First-principles data

[r2SCAN] antifluorite lithium sulphide: heat of formation = -1.5 eV per atom [experiment: formation enthalpy = -447.27 kJ/mol (C1, 298.15 K)]
[r2SCAN] MgBe₂P₂ (space group P-3m1, trigonal): heat of formation = -0.6 eV per atom
[r2SCAN] Hf₄C₃N (space group Pm-3m, cubic): heat of formation = -1.3 eV per atom
[r²SCAN+U] CeOCl (space group P4/nmm): heat of formation = -3.5 eV per atom [experiment: formation enthalpy = -1002 kJ/mol (powder, average of published experimental values)]
[r2SCAN] BaRuO3 (space group P3m1): heat of formation = -2.0 eV per atom
[r2SCAN] melilite-type Er₂Be₂GeO₇: heat of formation = -3.2 eV per atom
[r2SCAN] Ag5AuF4 (space group Cm): heat of formation = -0.9 eV per atom
[r2SCAN] PtZn₃ (space group I4/mmm, tetragonal): heat of formation = -0.4 eV per atom